First-principles data

With DFT (r2SCAN), we obtain for Ge5Te6 in Cc a formation energy of 0.1 eV/atom.

Calculations on orthorhombic bismuth telluride in Fddd (temperature: 600, bands: hse06) with Boltzmann transport with scattering in proportion to the density of states (r²SCAN's bands fitted to HSE06's, with spin-orbit coupling) yield a Seebeck coefficient without doping at 600 K, with scattering in proportion to the density of states of -300 μV/K.

Calculations on orthorhombic Ti8Sc6ZnMgN16 in Pmm2 with DFT (r2SCAN) yield a density of 4.92 g/cm³, an energy above competing phases of 30 meV/atom, a cohesive energy of 6.27 eV/atom and a states at Fermi level of 0.29 per eV per atom.

With Eliashberg theory (on r²SCAN's linear response, with PBEsol's spin-orbit correction), we obtain for orthorhombic Ta2Nb4InSb (tantalum niobium indium antimonide) in Pmmm (spin-orbit: if heavy) a coherence length without defects of 7 nm, a spread of the superconducting gap over the Fermi surface in r2SCAN, with any correction for spin-orbit coupling of 44 % and a product of λ and the phonons' mean square energy in r2SCAN, with any correction for spin-orbit coupling of 349 meV².

With r²SCAN+rVV10, we obtain for monoclinic Cs5SnBi2P (cesium tin bismuth phosphide) in P21/c a volume of 44 Å³/atom.

With hybrid DFT (HSE06), we obtain for trigonal Bi3NaGe2As6O24 in P-3 a calculated band gap of 4.2 eV.

Calculations on trigonal Ta3RhAl2O6F12 in P-3 with r²SCAN+rVV10 yield a net magnetic moment of 0.0 μB/atom.

With G₀W₀@r²SCAN, we obtain for CuAg2Zn3 in P-62m a lifetime of electrons at 2 eV by G0W0 of 16.3 fs, an inelastic mean free path of electrons at 2 eV by G0W0 of 14.6 nm, an inelastic mean free path of electrons at 5 eV by G0W0 of 3.1 nm, a lifetime of holes at 2 eV by G0W0 of 16.7 fs and an inelastic mean free path of holes at 2 eV by G0W0 of 12.9 nm.

Calculations on c-boron phosphide with hybrid DFT (HSE06) yield a calculated band gap of 2.0 eV. Measurements on it find a band gap of 2.1 eV.

Calculations on rhombohedral TiVO3 (titanium vanadium oxide) in R3c with Boltzmann equation in r²SCAN+U yield a share of the lattice thermal conductivity that is tunnelling between modes at 300 K by the Boltzmann equation in r2SCAN+U of 2.38 % and a mean width of the phonons, as a share of their frequency, at 300 K by the Boltzmann equation in r2SCAN+U of 1.27 %.

With AMSET without the carriers' screening of phonons (r²SCAN's bands fitted to HSE06's, with spin-orbit coupling), we obtain for monoclinic Cd2AsP in P21/c (temperature: 900, bands: hse06, carriers: electrons, doping: 19) a Seebeck coefficient with 10¹⁹ electrons per cm³ at 900 K by AMSET of -425 μV/K, a peak power factor with electrons at 900 K by AMSET of 37.9 μW/(cm K²), a peak power factor with electrons at 900 K by AMSET along the best axis of 41.9 μW/(cm K²), a ratio of the best axis's peak power factor with electrons at 900 K by AMSET to the worst axis's at that doping of 1.3 and a peak figure of merit with electrons at 900 K for an assumed lattice of 1.74.

Calculations on monoclinic In5Ni3Zn2Li5O15 in Cm with DFT (r2SCAN) yield a formation energy of -1.7 eV/atom.

Calculations on orthorhombic RhPS in Pca21 with r²SCAN+rVV10 yield a density of 6.11 g/cm³, an energy above competing phases of -221 meV/atom and a cohesive energy of 5.04 eV/atom. As measured, RhPS (pyrite type) has a density of 6.14 g/cm³ (298 K, X-ray density).

With DFT (r2SCAN), we obtain for tetragonal Nb3HfC3N in P4/mmm a bulk modulus of 282 GPa.

With DFT (r2SCAN), we obtain for tetragonal Zn3BeSe4 (zinc beryllium selenide) in P-4m2 (temperature: 300) a lattice thermal conductivity in its best direction at 300 K by the Boltzmann equation in r2SCAN of 13.58 W/(m K), a mean lattice thermal conductivity with one isotope of each element at 300 K by the Boltzmann equation in r2SCAN of 12.55 W/(m K), a share of the heat-carrying phonons' scattering that is by four-phonon collisions at 300 K by the Boltzmann equation in r2SCAN of 11.7 %, a free path beyond which half of the heat is carried at 300 K by the Boltzmann equation in r2SCAN of 146.2 nm, a lattice thermal conductivity along a at 300 K by the Boltzmann equation in r2SCAN of 13.58 W/(m K) and a lattice thermal conductivity along b at 300 K by the Boltzmann equation in r2SCAN of 13.58 W/(m K).

With DFT (r2SCAN), we obtain for tetragonal TaNb2O3 (tantalum niobium oxide) in P4/mmm a shear modulus of 165 GPa and a Young's modulus of 410 GPa.